Simulation summary

## delafossite RhCuO2, point defect Pb(Cu), 1 in 7
GGA-PBEsol results
unit-cell edge length a: 3.092 Å
c lattice constant: 17.19 Å
average distance from the dopant site to its 2 nearest neighbors: 2.230 Å
relative change in volume per atom: 3.251 %

## C49 HfSi2 (No. 63)
r²SCAN results
unit-cell edge length a: 3.659 Å
b: 14.59 Å
c lattice constant: 3.640 Å
experimental value: a = 3.677, b = 14.55, c = 3.649 Å (X-ray diffraction, on the paper's own axes)

## Ti2WHfO8 (No. 35), point defect Mo(Ti) (site 2 of 2), 1 in 4
GGA-PBE results
unit-cell edge length a: 6.701 Å
b: 6.846 Å
c lattice constant: 6.045 Å
average distance from the dopant site to its 6 nearest neighbors: 2.084 Å
relative change in volume per atom: 0.632 %

## Hg2CdTe3 (No. 156), point defect Br(Te) (next to 4 Hg), 1 in 12
r²SCAN results
unit-cell edge length a: 4.685 Å
c lattice constant: 11.37 Å
average distance from the dopant site to its 4 nearest neighbors: 3.079 Å
relative change in volume per atom: 1.523 %

## rock-salt GaAs (No. 225)
GGA-PBE results
unit-cell edge length a: 5.394 Å
D_calc: 6.120 g/cm3
⟨d_NN⟩: 2.697 Å
Ga–neighbour distance averaged over the 6 closest atoms: 2.697 Å
experimental value: GaAs (zincblende, F-43m): density 5.32 g/cm³ (300 K)

## SnF4 (No. 139), under +0.8% of biaxial strain in the (001) plane
rev-vdW-DF2 results
unit-cell edge length a: 4.157 Å
c lattice constant: 7.855 Å
experimental value: unstrained SnF4 (I4/mmm): a = 4.044 Å (powder, Guinier-de Wolff X-ray diffraction)

## PbSiC2 (No. 115)
GGA-PBE results
unit-cell edge length a: 3.387 Å
c lattice constant: 4.907 Å

## ThCr2Si2-type BaRh2As2 (I4/mmm)
r²SCAN results
unit-cell edge length a: 4.054 Å
c lattice constant: 13.03 Å
experimental value: a = 4.056, c = 12.797 Å (tetragonal ThCr2Si2 type, 293 K, single crystal X-ray diffraction)

## TiNbBa2O6 (No. 123), point defect Ta(Ti), 1 in 4
GGA-PBEsol results
unit-cell edge length a: 4.040 Å
c lattice constant: 8.069 Å
average distance from the dopant site to its 6 nearest neighbors: 2.010 Å
relative change in volume per atom: 0.980 %

## InTaSe2 (No. 187), point defect Ga(In), 11.1% Ga
r²SCAN results
unit-cell edge length a: 3.436 Å
c lattice constant: 9.317 Å
average distance from the dopant site to its 8 nearest neighbors: 3.286 Å
relative change in volume per atom: -0.434 %

## VSe2 (P-3m1)
PBE+D3(BJ) results
remark: not the ground state
unit-cell edge length a: 3.300 Å
c lattice constant: 5.979 Å
D_calc: 6.150 g/cm3
⟨d_NN⟩: 2.473 Å
avg. interlayer spacing: 5.979 Å
experimental value: a = 3.359, c = 6.108 Å (octahedral coordination)

## Al4Ni3Pt (No. 65)
GGA-PBEsol results
unit-cell edge length a: 5.859 Å
b: 11.65 Å
c lattice constant: 2.900 Å
D_calc: 8.040 g/cm3
⟨d_NN⟩: 2.503 Å
shortest interatomic contact: 2.484 Å

## B3 AlP
GGA-PBE results
unit-cell edge length a: 5.511 Å
D_calc: 2.299 g/cm3
⟨d_NN⟩: 2.387 Å
P–neighbour distance averaged over the 4 closest atoms: 2.387 Å
experimental value: a = 5.464 Å (zincblende), density 2.41 g/cm³

## PdTiSi2 (No. 31)
GGA-PBEsol results
unit-cell edge length a: 3.911 Å
b: 5.726 Å
c lattice constant: 5.041 Å

## AgNiCuAl (P4mm)
GGA-PBEsol results
unit-cell edge length a: 2.898 Å
c lattice constant: 6.176 Å
D_calc: 8.230 g/cm3
⟨d_NN⟩: 2.502 Å
shortest interatomic contact: 2.408 Å

## Ge2SiN4 (No. 122)
GGA-PBE results
unit-cell edge length a: 6.810 Å
c lattice constant: 6.684 Å
D_calc: 4.915 g/cm3
⟨d_NN⟩: 1.790 Å
Si–neighbour distance averaged over the 4 closest atoms: 1.757 Å

## Rb2KVF6 (Fm-3m), O substituting for F, 16.7% O
GGA-PBEsol results
unit-cell edge length a: 8.754 Å
average distance from the dopant site to its nearest neighbor: 1.645 Å
relative change in volume per atom: -1.073 %

## alpha-WSi2
GGA-PBEsol results
unit-cell edge length a: 3.206 Å
c lattice constant: 7.828 Å
experimental value: a = 3.21, c = 7.829 Å (tetragonal)

## ordered MoS0.5Se1.5 (No. 187), point defect Bi(Mo) (site 1 of 3), 1 in 12
PBE+D3(BJ) results
unit-cell edge length a: 3.309 Å
c lattice constant: 24.93 Å
average distance from the dopant site to its 6 nearest neighbors: 2.766 Å
relative change in volume per atom: 3.343 %

## In5GaAs6 (P-4m2), Sn substituting for Ga, 1 in 4
r²SCAN results
unit-cell edge length a: 4.319 Å
c lattice constant: 17.99 Å
average distance from the dopant site to its 4 nearest neighbors: 2.681 Å
relative change in volume per atom: 1.580 %

## CaZn2Sb2 (P-3m1)
GGA-PBEsol results
unit-cell edge length a: 4.407 Å
c lattice constant: 7.339 Å
D_calc: 5.574 g/cm3
⟨d_NN⟩: 2.770 Å
shortest interatomic contact: 2.670 Å
experimental value: a = 4.434, c = 7.449 Å (trigonal CaAl2Si2 type, 173 K, single crystal x-ray diffraction)

## Al4HfZrC5 (Cm), Si substituting for Al (site 2 of 4), 1 in 12
GGA-PBE results
unit-cell edge length a: 5.760 Å
b: 3.326 Å
c lattice constant: 13.80 Å
average distance from the dopant site to its 4 nearest neighbors: 1.906 Å
relative change in volume per atom: -1.083 %

## ordered Sn0.25Ge0.75Se0.75Te0.25 (No. 6)
rev-vdW-DF2 results
unit-cell edge length a: 4.456 Å
b: 4.042 Å
c lattice constant: 11.43 Å
β (conventional cell): 90.77 °

## demicheleite-(Cl) (BiSCl) (Pnma)
r2SCAN+D3(BJ) results
unit-cell edge length a: 7.808 Å
b: 3.989 Å
c lattice constant: 9.919 Å
experimental value: a = 7.7, b = 4, c = 9.87 Å (diffraction, on the paper's own axes)

## ordered Cd0.5Zn0.5O (No. 8), point defect Ga(Cd) (site 1 of 3), 16.7% Ga
GGA-PBEsol results
unit-cell edge length a: 12.22 Å
b: 3.378 Å
c lattice constant: 8.122 Å
average distance from the dopant site to its 4 nearest neighbors: 1.881 Å
relative change in volume per atom: -2.677 %

## ZrWSeTe3 (No. 156), point defect Sb(Zr), 1 in 4
rev-vdW-DF2 results
unit-cell edge length a: 3.664 Å
c lattice constant: 13.96 Å
average distance from the dopant site to its 6 nearest neighbors: 2.960 Å
relative change in volume per atom: 1.243 %

## MnFeAuAl (F-43m)
GGA-PBEsol results
unit-cell edge length a: 5.993 Å

## ordered In0.5Al1.5O3 (No. 146)
GGA-PBE results
unit-cell edge length a: 5.006 Å
c lattice constant: 13.46 Å
D_calc: 4.974 g/cm3
⟨d_NN⟩: 1.912 Å
Al–neighbour distance averaged over the 6 closest atoms: 1.954 Å

## cubic TiH2, point defect F(H), 1 in 16
r²SCAN results
unit-cell edge length a: 4.472 Å
average distance from the dopant site to its 4 nearest neighbors: 2.028 Å
relative change in volume per atom: 4.341 %

## PbGeC2 (No. 156)
GGA-PBEsol results
unit-cell edge length a: 3.467 Å
c lattice constant: 11.47 Å

## Zn2MnCa (No. 129)
GGA-PBEsol results
unit-cell edge length a: 4.049 Å
c lattice constant: 9.606 Å
D_calc: 4.761 g/cm3
⟨d_NN⟩: 2.725 Å
shortest interatomic contact: 2.506 Å

## V2Cd2O7 (No. 12), point defect N(O) (site 1 of 3), 1 in 21
GGA-PBE results
unit-cell edge length a: 7.089 Å
b: 9.232 Å
c lattice constant: 5.083 Å
average distance from the dopant site to its 2 nearest neighbors: 1.804 Å
relative change in volume per atom: 0.323 %